Within r2SCAN+rVV10, Ag2CdP8 (space group P21/c) is found to have a cell volume per atom of 19.4 Å³/atom.
Within r2SCAN, orthorhombic GeH₂ScSiTb (space group Amm2, orthorhombic) is found to have a cell volume per atom of 14.2 Å³/atom.
Si2ON2 (space group Cmc21) was studied in r2SCAN, where its cell volume per atom equals 11.8 Å³/atom. When it is measured, the volume is 11.76 Å³/atom (diffraction).
Within r2SCAN, Be3Sn2P4Se (space group P1) is found to have a cell volume per atom of 19.4 Å³/atom.